HSE06 run on CaZn2La [Fm-3m] finished: DOS within ~0.2 eV of EF = 0.641 states/eV per atom
HSE06+BSE run on Lu2Si2O7 (lutetium disilicate) [C2/m], +3% biaxial strain parallel to (100) (remark: doubtful) finished: lowest direct exciton binding energy = 0.839 eV, lowest dipole-allowed exciton energy = 5.592 eV, RI at 589 nm (incl. excitons) = 1.842 [expt.: Lu2Si2O7 (C2/m): refractive index 1.74 (Ce-doped)]
GGA-PBEsol run on calcium mercury oxide Ca2HgO3 [R-3m] finished: effective mass of electrons = 0.74 m0
optPBE-vdW run on Ca3SiO [Imma], +2% biaxial strain in the (001) plane finished: energy relative to the unstrained structure = 6.557 meV per atom, average in-plane stress (tensile positive) = 2.512 GPa
HSE06 run on scandium niobium phosphide ScNbP2 [R-3m] finished: DOS within ~0.2 eV of EF = 0.299 states/eV per atom, Fermi velocity averaged over the Fermi surface = 5.778 10⁵ m/s
EV93 run on CaAuSb [P63mc] finished: calculated bandgap = 0.00 eV
r²SCAN run on AgCNS [R3m], +1.5% uniaxial strain along [1-100], other dimensions held finished: wavenumber of the lowest-lying optical phonon at the Brillouin zone centre (negative if imaginary) = 52.85 cm⁻¹, direction-averaged optical dielectric constant = 3.319, directionally averaged long-wavelength refractive index = 1.822
r²SCAN+D3(BJ) run on CaN2 (calcium pernitride) [I4/mmm], fixed SrN2 cell finished: DOS within ~0.2 eV of EF = 0.502 states/eV per atom, Fermi velocity averaged over the Fermi surface = 4.895 10⁵ m/s, isotropically averaged Drude plasma energy = 4.801 eV, Drude ħω_p (ab-plane component) = 3.974 eV, Drude plasma energy ħω_p along the c axis = 6.128 eV, orientationally averaged ρλ figure of merit = 11.67 10⁻¹⁶ Ω m²
GGA-PBEsol run on Ga3Al3P4Sb2 [Pmm2] (remark: without LO-TO splitting) finished: highest optical phonon frequency at Γ = 434 cm⁻¹
LDA run on Cu-Al compound CuAl6 [C2/m] finished: DOS within ~0.2 eV of EF = 0.365 states/eV per atom
SevenNet-0 (machine-learned potential) run on scandium zirconium carbide Sc4ZrC4 [I4/m] finished: volume per atom = 14.5 Å^3/atom
LDA run on 2H-elemental silicon, -1.5% biaxial strain parallel to (10-10) (remark: doubtful: the gap is so narrow that the bands may be crossed or inverted) finished: calculated bandgap = 0.05 eV [expt.: unstrained Si (4-layer polytype, P63/mmc): band gap 1.2 eV (optical transmission)]
GGA-PBEsol run on ZnCN2 (zinc carbodiimide) [R-3m] finished: B0 = 123 GPa
BEEF-vdW run on Zr2SnPtSe4Te4 [Cm] finished: DOS within ~0.4 eV of EF = 0.206 states/eV per atom, mixing energy relative to ZrPtSe2Te2 and ZrSnSe2Te2 in the Pm structure = 10.23 meV per atom
GGA-PBEsol run on rubidium cadmium yttrium bromide RbCdYBr6 [P312] finished: B0 = 12 GPa
GGA-PBEsol run on yttrium zinc silicide YZn2Si2 [C2/m] finished: volume per atom = 16.9 Å^3/atom
rSCAN run on copper indium antimonide CuInSb [P4/nmm] finished: ΔHf = 0.06 eV/atom
MACE-MPA-0 (machine-learned potential) run on tin hafnium oxide SnHf4O9 [C2] finished: wavenumber of the lowest-lying optical phonon at the Brillouin zone centre (negative if imaginary) = -26.40 cm⁻¹
r²SCAN run on NaAlSnTeSe3 [P1] finished: calculated bandgap = 2.15 eV
rVV10 run on CaAuB [P-6m2] finished: ΔHf = -0.11 eV/atom
MACE-MPA-0 (machine-learned potential) run on Sr6ZrO8 [Fm-3m] finished: modulus of rigidity (Hill average) = 52.27 GPa, Young's modulus (Voigt–Reuss–Hill average) = 128.4 GPa, elastic constant C11 = 147.9 GPa, elastic constant C12 = 44.49 GPa, elastic constant C44 = 52.66 GPa, Poisson's ratio (Voigt–Reuss–Hill average) = 0.229
rVV10 run on potassium thorium iodide K2ThI6 [P-31m] finished: direction-averaged hole mass mh (harmonic mean) = 0.867 m0, modulus of rigidity (Hill average) = 3.40 GPa, Young's modulus (Voigt–Reuss–Hill average) = 9.12 GPa, elastic constant C11 = 15.53 GPa, elastic constant C12 = 7.34 GPa, elastic constant C13 = 5.48 GPa
r²SCAN run on Hf-Zr-Co-Ni compound HfZrCoNi [Amm2] finished: wavenumber of the lowest-lying optical phonon at the Brillouin zone centre (negative if imaginary) = 106.3 cm⁻¹
LDA run on AgTlSSe [I212121] (remark: doubtful: it includes the strain energy of another functional's geometry) finished: ΔHf = -0.15 eV/atom
GGA-PBEsol run on V-Rh-Pt compound VRh2Pt [Ama2] finished: DOS within ~0.2 eV of EF = 0.751 states/eV per atom, modulus of rigidity (Hill average) = 132.1 GPa, Young's modulus (Voigt–Reuss–Hill average) = 343.6 GPa, Poisson's ratio (Voigt–Reuss–Hill average) = 0.301, polycrystalline longitudinal sound velocity = 5.792 km s⁻¹, speed of sound (shear waves, polycrystal) = 3.093 km s⁻¹
PET-OMat-S (machine-learned potential) run on GaAlB2N4 [Amm2], -2.25% biaxial strain parallel to (001) finished: wavenumber of the lowest-lying optical phonon at the Brillouin zone centre (negative if imaginary) = 183.0 cm⁻¹
MACE-MPA-0 (machine-learned potential) run on Ba2SeH2 [P-3m1], at a pressure of 2 GPa finished: volume per atom = 26.2 Å^3/atom
r²SCAN run on magnesium bismuth oxide MgBiO3 [R-3] finished: volume per atom = 13.5 Å^3/atom
SevenNet-0 (machine-learned potential) run on sodium osmium fluoride NaOsF6 [R-3] (remark: without LO-TO splitting) finished: highest optical phonon frequency at Γ = 628 cm⁻¹
PET-OMat-S (machine-learned potential) run on Nb-Rh-Al compound NbRh2Al3 [P4/mmm] finished: elastic constant C44 = 107.4 GPa, Poisson's ratio (Voigt–Reuss–Hill average) = 0.281, polycrystalline longitudinal sound velocity = 6.269 km s⁻¹, speed of sound (shear waves, polycrystal) = 3.460 km s⁻¹, Debye temperature derived from elastic moduli = 469.1 K
SevenNet-l3i5 (machine-learned potential) run on zirconium titanium vanadium nitride ZrTiV2N4 [Pmmm] finished: ΔHf = -1.29 eV/atom
HSE06 run on LaLuIr4B4N2 [Cmmm] finished: B0 = 255 GPa